Simulation summary

We ran PBE on MgZn3S4 (Pmm2, No. 25) and found that its maximum distance from Zn to its first-shell neighbors is 2.373 Å. When Na2BaNBr (P4/mmm, No. 123) (+3% biaxial strain in the (110) plane) is calculated with PBEsol, the density of states within about 0.2 eV of the Fermi energy is 0.304 states/eV per atom, the E_strain is 8.717 meV/atom and the direction-averaged in-plane stress σ_ip (positive for tension) is 1.847 GPa. When SnGeSe4 (C2/m) (P-3m1 order) is calculated with PBE+D3(BJ), the a-axis length is 13.43 Å, the b-axis lattice constant is 3.736 Å, the unit cell dimension c is 6.470 Å, the D_calc is 5.923 g/cm3 and the average nearest-neighbour interatomic distance is 2.659 Å. We ran PBE on 3C-SiC (F-43m, No. 216) (+3% biaxial strain in the (111) plane, other dimensions held) and found that its average nearest-neighbour interatomic distance is 1.907 Å, its shortest C–X distance (X in the first shell) is 1.907 Å and its maximum distance from C to its first-shell neighbors is 1.943 Å. When InScN2 (Cm) is calculated with PET-OMAD-S (machine-learned potential), the heat of formation is -0.89 eV/atom. When AgCd2GaS4 (Pmn21) is calculated with PBEsol, the heat of formation is -0.57 eV/atom. We ran CHGNet 0.3.0 (machine-learned potential) on tetragonal BaTiO3 (P4mm, No. 99) and found that its volume is 13.5 Å3/atom. Experimentally, it has a volume of 12.85 Å³/atom (diffraction). We ran PBE on a sheet of SnGeSe2 (+4.8% biaxial strain in its plane) and found that its directional harmonic mean hole mass ⟨1/m_h*⟩⁻¹ is 0.596 m_0, its E_strain is 24.71 meV/atom and its avg. in-plane σ_2D (tension > 0) is 1.587 N/m. We ran r2SCAN on GeSiO4 (P-3m1, No. 164) and found that its theoretical energy gap is 4.66 eV. We ran PBEsol0 on ε-CoSi (-1% biaxial strain in the (001) plane) and found that its theoretical energy gap is 0.83 eV. When ZrNb3O8 (Cm, No. 8) is calculated with PBE, the density of states within about 0.4 eV of the Fermi energy is 0.391 states/eV per atom. We ran r2SCAN on TaAl (P4/mmm, No. 123) and found that its ρλ product along [001] is 9.264 10⁻¹⁶ Ω m². When Ti3Pt3Ge2Si (C222_1, No. 20) is calculated with PET-MAD-S 1.6+D3(BJ) (machine-learned potential), the VRH shear modulus G is 68.80 GPa, the VRH Young's modulus is 181.8 GPa, the highest phonon frequency at q = 0 for the cell used in the calculation is 356.7 1/cm and the energy difference ΔE with respect to the I-4m2 ordered configuration is -0.269 meV/atom. We ran WC on HfTi3Si4 (Pmn21) (Pmn21 order with 20% unlike pairs) and found that its theoretical energy gap is 0.00 eV. We ran PBEsol on LiBiSn2O6 (P4/mmm, No. 123) and found that its m_e* is 0.34 m_0. When PdNi3 (Cmmm, No. 65) (-3.6% biaxial strain in the (100) plane, other dimensions held) is calculated with MEAM (force field), the E_strain is 48.64 meV/atom and the direction-averaged in-plane stress σ_ip (positive for tension) is -19.68 GPa.